Al6As2PSb3 [P3m1], under biaxial strain of -0.75% in the (0001) plane / M05 / calculated bandgap energy: 1.6 eV
Ge2Ni [Pnnm], lattice fixed to that of PtGe2 / DFT (LDA) / calculated bandgap energy: 0.0 eV
F5MoNa2 [P4/mmm] / evGW0@r2SCAN (remark: not the ground state) / calculated bandgap energy: 4.6 eV
Cu2RhSc [P4/mmm] / DFT (LDA) / calculated bandgap energy: 0.0 eV
Hg4MgSTe4 [Imm2] / DFT (LDA) / calculated bandgap energy: 0.0 eV
AlGa2N3 [P31m] / MN15-L / calculated bandgap energy: 3.2 eV; vs expt.: AlGa2N3 (alloy, P63mc): band gap = 4.09 eV (film, photoluminescence peak)
Ag2F6Pt [R-3], under +1.5% shear between [1-100] and [0001] / DFT (r2SCAN) / calculated bandgap energy: 2.7 eV
Sr2Sn4SbAs3 [Cm] / hybrid DFT (HSE06) / calculated bandgap energy: 0.2 eV